First-principles data

HSE06 predicts that trigonal Hg3Zn3Te2SSe3 [#157] has a computed band gap of 0.62 eV.
PBEsol gives a (11-20)-oriented trigonal B3N2P surface [#156] (5.5-Å-thick slab) a computed band gap of 1.04 eV.
HSE06@PBE predicts that the (11-20) surface of SnGe2Se2Te [P3m1] (6.2 Å film) has a computed band gap of 1.00 eV.
HSE06@PBE predicts that wurtzite GaP [P63mc] has a computed band gap of 2.05 eV. When GaP (P63mc) is measured, the band gap is 2.19 eV (nanostructure, film, 10 K, photoluminescence excitation).
LDA predicts that a 2D sheet of monoclinic In6Se5S [#8] (2L) has a computed band gap of 0.92 eV.
PBE gives the (11-20) facet of trigonal BeZnO2 (beryllium zinc oxide) [#156] (7.4-Å-thick slab) a computed band gap of 2.47 eV.
PBEsol gives a (11-20)-oriented trigonal SnSiGe2 surface [#156] (slab thickness 6.2 Å, H-passivated) a computed band gap of 1.76 eV.
PBE0@PBE gives a (10-10)-oriented wurtzite cadmium(II) telluride surface (4.0-Å-thick slab) a computed band gap of 3.15 eV. When CdTe (wurtzite, P63mc) is measured, the band gap is 1.53 eV (nanostructure, micro-photoluminescence).
HSE06 predicts that a slab model of the (001) surface of YS (yttrium monosulphide) (thickness ~11 Å, La replacing the outermost Y atoms) has a computed band gap of 0.00 eV.
PBEsol predicts that a (11-20)-oriented rhombohedral CdZn4Se3Te2 surface [#160] (4.2-Å-thick slab) has a computed band gap of 2.32 eV.
PBE gives a (10-10)-oriented hexagonal Pb2CGe surface [#186] (7.1-Å-thick slab) a computed band gap of 0.00 eV.
PBE0@PBE predicts that α-quartz silicon dioxide has a computed band gap of 8.29 eV. Measurements on it find a band gap of 8.9 eV (hexagonal, direct).
LDA predicts that monoclinic WMoS4 (tungsten molybdenum sulfide) [#12] has a computed band gap of 0.73 eV. Experiment gives WMoS4 (alloy, P63/mmc) a band gap of 1.4 eV (photoluminescence at ambient conditions).
TPSS predicts that zinc-blende SiGe has a computed band gap of 0.62 eV. In the lab, Si0.5Ge0.5 (alloy, amorphous) shows an optical gap of 1.45 eV (film, hydrogenated a-Si,Ge:H, about 50 at.% Ge, glow discharge, Tauc plot).
HSE06@PBE gives rhombohedral GaAlO3 (gallium aluminum oxide) [#155] a computed band gap of 5.48 eV. Measurements on GaAlO3 (alloy, R-3c) find a band gap of 6.45 eV (film, XPS energy-loss onset).
HSE06@PBE predicts that a (11-20)-oriented trigonal Sn2GeSeTe2 surface [#156] (8.5-Å-thick slab) has a computed band gap of 0.89 eV.
HSEsol gives monoclinic YSc2AlN4 (yttrium scandium aluminum nitride) [#8] a computed band gap of 1.37 eV.
PBE0 gives rutile TiO2 [P42/mnm] a computed band gap of 4.14 eV. In experiments on TiO2 (P42/mnm), the band gap is 3.03 eV (rutile).
rev-vdW-DF2 gives a 2D sheet of rhombohedral GeSb2Se4 [#160] (1L) (remark: doubtful: the gap is so narrow that the bands may be crossed or inverted) a computed band gap of 0.08 eV.
HSE06+D3(BJ) gives tetragonal KZnBi intermetallic [#129] a computed band gap of 0.00 eV.
PBEsol predicts that the (101) facet of tetragonal TlSe (thallium monoselenide) [#140] (10.3-Å-thick slab) has a computed band gap of 0.54 eV. When bulk TlSe (I4/mcm) is measured, the band gap is 0.74 eV (298 K).
PBEsol predicts that the (11-20) facet of trigonal CoAgAl intermetallic [#156] (5.6-Å-thick slab) has a computed band gap of 0.00 eV.
PBEsol gives a (100)-oriented alpha-magnesium dihydride surface [#136] (6.7-Å-thick slab) a computed band gap of 2.98 eV.
HSE06@PBE predicts that a sheet of PbBr2 [Pnma] (1 layer) has a computed band gap of 3.65 eV.